Formula & Symmetry & Case & Functional & Remark & Result & experiment \\
\hline
SrYSi2 & Amm2 & - & DFT (r2SCAN) & - & V/N 24.5 Å³ per atom & - \\
cubic AlAg2KF6 & No. 225 & - & hybrid DFT (HSE06) & - & V/N 15.3 Å³ per atom & - \\
Co6ZnGaGe4 & P6/mmm & - & PBEsol+SOC & - & density of states within about 0.4 eV of the Fermi energy 0.884 states/eV per atom; highest spin moment of any atom 0.443 μB; maximum absolute m_orb over all atomic sites 0.034 μB & - \\
tetragonal In2HgZn3Y6 & No. 107 & - & PET-OMat-S (machine-learned potential) & - & Voigt–Reuss–Hill shear modulus 28.24 GPa; VRH-averaged elastic modulus E 72.83 GPa; highest Γ-point phonon frequency of the simulation cell 176.4 cm-1; energy of mixing ΔE_mix (reference states: Y3Zn2In and Y3Hg2In, both in space group P4/mmm) 6.042 meV atom⁻¹; polycrystalline Poisson's ratio ν (Hill average) 0.290; polycrystalline longitudinal sound velocity 3.829 km/s & - \\
CuAu-ordered copper indium disulfide & - & biaxially strained by +1.5% in the (110) plane & DFT (LDA) & without LO-TO splitting & maximum zone-center phonon frequency (no LO-TO splitting) 313 cm-1 & unstrained CuInS2 (I-42d): highest zone-centre phonon 328 cm⁻¹ (infrared spectroscopy) \\
In2Ga2S3Se & P3m1 & at 3 GPa & HSE06+D3 & - & relative change in volume ΔV/V_0 -8.470 % & - \\
orthorhombic trilead tetraoxide & No. 55 & - & HSE03 & - & calculated bandgap 1.68 eV & Pb3O4 (red lead, P42/mbc): band gap 2.25 eV \\
trigonal Mo4AsP7 & No. 156 & - & DFT (r2SCAN) & - & calculated density 5.591 g/cc; average nearest-neighbor distance 2.272 Å; lattice parameter a 6.729 Å; cell length c 5.116 Å; mean nearest-neighbour (NN) distance of arsenic for a coordination number of 4 2.436 Å; mean nearest-neighbour (NN) distance of phosphorus for a coordination number of 4 2.363 Å & - \\
Mg4Sn3GeN8 & P1 & - & DFT (r2SCAN) & - & V/N 13.4 Å³ per atom & - \\
hexagonal RuMgAs & No. 189 & - & DFT (PBEsol) & - & V/N 15.4 Å³ per atom & - \\
tetragonal CuWTi2 & No. 123 & - & DFT (r2SCAN) & - & lattice parameter a 3.180 Å; cell length c 6.029 Å; calculated density 9.345 g/cc; average nearest-neighbor distance 2.701 Å & - \\
triclinic Hg2Cd2MgO5 & No. 1 & - & hybrid DFT (HSE06) & - & effective mass of electrons 0.16 mₑ & - \\
orthorhombic Ni2CoFe3 & No. 47 & - & DFT (PBEsol) & without LO-TO splitting & maximum zone-center phonon frequency (no LO-TO splitting) 311 cm-1 & - \\
rhombohedral PbCdF6 & No. 148 & - & optB88-vdW & - & calculated direct band gap 2.395 eV & - \\
triclinic Zr2Zn3Cs2S8 & No. 2 & - & DFT (r2SCAN) & - & calculated density 3.638 g/cc; average nearest-neighbor distance 2.502 Å; lattice parameter a 6.846 Å; length of lattice vector b 7.336 Å; cell length c 9.273 Å; d_avg (Zn site to first-shell neighbours) 2.353 Å & - \\
orthorhombic TiHf7N4 & No. 44 & - & DFT (r2SCAN) & - & V/N 15.0 Å³ per atom & - \\
tetragonal NaScF4 & No. 123 & - & MS-PBEl & doubtful & hole eff. mass (directional harmonic avg.) 2.344 mₑ & - \\
orthorhombic W4TaAl & No. 65 & - & hybrid DFT (HSE06) & - & V/N 16.1 Å³ per atom & - \\
ZrMoS2Te2 & P-6m2 & - & DFT (r2SCAN) & doubtful: it includes the strain energy of another functional's geometry & ΔE_f -0.96 eV atom⁻¹ & - \\
monoclinic Al2Fe2La2C & No. 12 & - & DFT (LDA) & - & V/N 17.7 Å³ per atom & - \\
ReIn & P6/mmm & - & SevenNet-0 (machine-learned potential) & - & V/N 21.8 Å³ per atom & - \\
rhombohedral PbAu3Sr2 & No. 166 & keeping the Sr2Au3Ge lattice & DFT (r2SCAN) & doubtful & density of states within about 0.2 eV of the Fermi energy 0.373 states/eV per atom & - \\
Ta & Im-3m & +2% uniaxial strain along [001] & DFT (r2SCAN) & - & ρ_ab (phonon-limited, 300 K) 14.38 μΩ-cm; c-axis resistivity due to electron-phonon scattering at room temperature 15.19 μΩ-cm; electron-phonon coupling constant λ 1.026; electron mean free path λ (300 K) 3.316 nm & unstrained Ta (Im-3m): resistivity 13.4 μΩ cm (293 K), electron–phonon coupling constant 0.7 (tunnelling); unstrained Ta (bcc, Im-3m): resistivity 12.4 μΩ cm (291 K) \\
GaAl6As5P2 & R3m & - & DFT (PBEsol) & - & ε(0) 11.7 & - \\